Calculated properties

| Compound | Symmetry | Case | Theory | Remark | Theoretical lowest direct band-gap energy E_dir [eV] | experiment |
|---|---|---|---|---|---|---|
| beta-Si3N4 | - | - | HSE06@PBE | - | 5.917 | Si3N4 (Fd-3m): band gap 5.05 eV |
| HfSiC2 | R3m | - | GGA-PBEsol | - | 1.198 | - |
| chalcopyrite CuAlS2 (110) | - | film 7.6 angstroms in thickness | GGA-PBE | - | 1.886 | bulk CuAlS2 (chalcopyrite, I-42d): band gap 3.49 eV (direct) |
| ZrSSe | P-3m1 | ultrathin sheet, 3 layers thick | GGA-PBE | - | 0.726 | - |
| Zn3S2Se | P3m1 | - | PBE+D3 | - | 1.518 | - |
| MoSTe | R3m | ultrathin sheet, 2 layers thick | r²SCAN | doubtful: the gap is so narrow that the bands may be crossed or inverted | 0.403 | - |
| SnSi2Ge3 (100) | I-4m2 | hydrogen-terminated film, 8.1 Å thick | LDA | - | 0.908 | - |
| vacancy-ordered double perovskite K2PtBr6 (111) | - | film 6.1 angstroms in thickness | HSE06@PBE | - | 2.656 | - |
| Ge3SSeTe (11-20) | P3m1 | film 5.9 angstroms in thickness | HSE06 | - | 0.945 | - |
| o-HfO2 (100) | Pca21 | film 7.9 angstroms in thickness | revPBE | - | 4.197 | bulk HfO2 (phase not stated): smallest direct gap 5.9 eV |
| rock-salt SrO (110) | Fm-3m | film 5.4 angstroms in thickness | r²SCAN | - | 1.462 | bulk SrO (NaCl type, Fm-3m): smallest direct gap 5.79 eV (single crystal, 2 K, direct gap at X point) |
| GeSiO4 (001) | P21 | film 21.1 angstroms in thickness | HSE06@PBE | - | 4.574 | - |
| HgTiN2 | P3m1 | - | HSE06 | - | 2.061 | - |
| beta-MgCl2 | - | ultrathin sheet, 2 layers thick | PBE+D3 | - | 6.022 | bulk MgCl2 (R-3m): band gap 9.2 eV |
| B1 BaTe (110) | - | film 22.6 angstroms in thickness | HSE06@PBE | - | 2.023 | - |
| In4AlGaAs6 | Cm | (010) surface, 12.6 Å film | GGA-PBE | - | 0.825 | - |
| AlGa5N6 | P31m | (10-10) surface, 14.4 Å film | HSE06@PBE | - | 3.195 | - |
| ScIn2AlN4 | Cm | (010) surface, 8.5 Å film | HSE06 | - | 2.186 | - |
| SnO2 | P-3m1 | sheet, 3 layers | HSE06@PBE | - | 3.764 | bulk SnO2 (tetragonal, P42/mnm): band gap 3.6 eV |
| GeAsSe | Pnna | sheet, 1 layer | PBEsol+D3(BJ) | - | 1.894 | - |
| wurtzite GaN | P63mc | (10-10) surface, 13.8 Å film | HSE06@PBE | - | 2.885 | bulk GaN (P63mc): band gap 3.39 eV (300 K) |
| Bi3SbSeTe5 | Cm | ultrathin sheet, 1L | optB88-vdW | - | 1.180 | - |
| Ga2SeS | P63mc | - | HSE06@PBE | - | 1.934 | - |
| TaWN2 (11-20) | P3m1 | film 6.1 angstroms in thickness | r²SCAN | doubtful: the gap is so narrow that the bands may be crossed or inverted | 0.094 | - |